DFT results

formula, space group, case, theory, remark, result, observed
zinc-blende ZnO, -, -, Boltzmann equation in the hybrid HSE06, -, "share of the lattice thermal conductivity that is tunnelling between modes at 300 K by the Boltzmann equation in HSE06 0.66 %; ratio of the best direction's lattice thermal conductivity to the worst's at 300 K by the Boltzmann equation in HSE06 1.00; lattice thermal conductivity in its worst direction at 300 K by the Boltzmann equation in HSE06 59.58 W/(m K); mean width of the phonons, as a share of their frequency, at 300 K by the Boltzmann equation in HSE06 0.82 %; mean lattice thermal conductivity in HSE06 at 300 K 59.6 W/(m K)", ZnO (P63mc): thermal conductivity 60 W/(m K) (300 K)
Mg3Nb2O8, C2/c, temperature: 300, "Boltzmann equation in PET-OMat, on a structure that the potential relaxed and DFT didn't", -, "mean lattice thermal conductivity at 300 K by the Boltzmann equation in a learned potential 4.50 W/(m K); lattice thermal conductivity in its best direction at 300 K by the Boltzmann equation in a learned potential 6.15 W/(m K); lattice thermal conductivity in its worst direction at 300 K by the Boltzmann equation in a learned potential 3.64 W/(m K); ratio of the best direction's lattice thermal conductivity to the worst's at 300 K by the Boltzmann equation in a learned potential 1.69; mean lattice thermal conductivity with one isotope of each element at 300 K by the Boltzmann equation in a learned potential 4.52 W/(m K); mean width of the phonons, as a share of their frequency, at 300 K by the Boltzmann equation in a learned potential 1.80 %", -
Ni3Cu4, I4/mmm, -, DFT (r2SCAN), -, "spin polarisation of the current, negative for the minority spin 37 %; lowest plasma frequency of any direction 5.76 eV; highest plasma frequency of any direction 6.24 eV; resistivity times mean free path 7.8 10⁻¹⁶ Ω m²; resistivity times mean free path, along the best axis 7.0 10⁻¹⁶ Ω m²; resistivity times mean free path, along the worst axis 10.1 10⁻¹⁶ Ω m²", -
Sc3IrO, Cmcm, (010) surface, DFT (r2SCAN), -, work function 3.42 eV, -
ordered CdTe0.2S0.8, I-4, (210) surface, r²SCAN+rVV10, -, surface energy 0.52 J/m2, -
Cs12Rb3Au4, Im-3m, -, DFT (r2SCAN), -, largest atomic moment 0.08 μB; magnetisation 0.00 T; size of the spin polarisation at Fermi level 0.00 %, -
Cd3Te2S, Imm2, -, TASK, -, calculated excess of the least direct gap over the band gap in TASK 0.00 eV, -
NiGaSn, F-43m, "(110) surface, spin polarisation off", DFT (r2SCAN), -, work function 4.63 eV, -
CuHg2AlS4, I-4, -, phonons at Γ and the response to a field (r²SCAN), -, "static permittivity, as AMSET was given it 16.4; polar phonon's effective energy 20 meV", -
La3ZnSi3, Imm2, -, DFT (r2SCAN), -, shear modulus 49 GPa; Young's modulus 119 GPa, -
2H-GaP, -, -, DFT (r2SCAN), -, lattice thermal conductivity in its best direction at 300 K by the Boltzmann equation in r2SCAN 111.19 W/(m K), -
ordered Sr0.75Ca0.25Si2, R32, gap: HSE06, "Meep, on r²SCAN", -, mask's difference in best focus between two pitches 13.9 nm; contrast of the mask's dense lines 92.3 %, -
ordered MgTe0.8S0.2, I-4m2, -, phonons at Γ and the response to a field (r²SCAN+rVV10), -, "static permittivity, as AMSET was given it 7.3; polar phonon's effective energy 39 meV", -
Mg2NiTa2O8, C2/c, -, Boltzmann equation in the hybrid HSE06, without scattering by spins, ratio of the best direction's lattice thermal conductivity to the worst's at 300 K by the Boltzmann equation in HSE06 1.43; lattice thermal conductivity in its worst direction at 300 K by the Boltzmann equation in HSE06 4.15 W/(m K); mean lattice thermal conductivity in HSE06 at 300 K 4.85 W/(m K), -
CrOF, Pmn21, -, r²SCAN+U, -, density 4.57 g/cm³; energy above competing phases 86 meV/atom, -
Sc2CuSe, Pnma, temperature: 300, "Boltzmann equation in PET-MAD, on a structure that the potential relaxed and DFT didn't", -, share of the lattice thermal conductivity that is tunnelling between modes at 300 K by the Boltzmann equation in a learned potential 6.46 %; share of the heat-carrying phonons' scattering that is by four-phonon collisions at 300 K by the Boltzmann equation in a learned potential 6.4 %; free path beyond which half of the heat is carried at 300 K by the Boltzmann equation in a learned potential 14.9 nm; lattice thermal conductivity along a at 300 K by the Boltzmann equation in a learned potential 3.47 W/(m K); lattice thermal conductivity along b at 300 K by the Boltzmann equation in a learned potential 5.66 W/(m K); lattice thermal conductivity along c at 300 K by the Boltzmann equation in a learned potential 5.05 W/(m K), -
CuBe2GaSe4, I-4, temperature: 300, Boltzmann equation in the hybrid HSE06, -, "mean lattice thermal conductivity at 300 K by the Boltzmann equation in HSE06 14.36 W/(m K); lattice thermal conductivity in its worst direction at 300 K by the Boltzmann equation in HSE06 14.33 W/(m K); ratio of the best direction's lattice thermal conductivity to the worst's at 300 K by the Boltzmann equation in HSE06 1.00; mean width of the phonons, as a share of their frequency, in HSE06 at 300 K 0.8 %; share of the lattice thermal conductivity that is tunnelling between modes at 300 K by the Boltzmann equation in HSE06 0.59 %", -
ZnAl4As4S, R3m, -, DFT (r2SCAN), -, bulk modulus 75 GPa, -
YAgPb, P-62m, (30-31) surface, DFT (r2SCAN), -, surface energy 1.03 J/m2, -
HoPtGa, Pnma, -, "phonons alone in r²SCAN, at 300 K", -, mean free path of electrons at 300 K in r2SCAN 5.2 nm, -
Ag3Hg, P63/mmc, -, DFT (r2SCAN), -, formation energy 0.01 eV/atom, -
Ti2GeN, P63/mmc, -, "Meep, on r²SCAN", -, wire-grid extinction ratio at 248 nm 33.2 dB; wire-grid transmittance at 248 nm 45 %, -
CdI2-type GeI2, -, gap: HSE06, "MPB, on r²SCAN with the gap of HSE06", -, shortest wavelength at which a waveguide's dispersion is anomalous 757 nm, -
CsAcNb2O7, P4/mmm, -, DFT (r2SCAN), -, lattice thermal conductivity along a at 300 K by the Boltzmann equation in r2SCAN 3.95 W/(m K); lattice thermal conductivity along b at 300 K by the Boltzmann equation in r2SCAN 3.95 W/(m K); lattice thermal conductivity along c at 300 K by the Boltzmann equation in r2SCAN 0.91 W/(m K); free path beyond which half of the heat is carried at 300 K by the Boltzmann equation in r2SCAN 3.2 nm; mean lattice thermal conductivity with one isotope of each element at 300 K by the Boltzmann equation in r2SCAN 2.94 W/(m K); share of the heat-carrying phonons' scattering that is by four-phonon collisions at 300 K by the Boltzmann equation in r2SCAN 15.7 %, -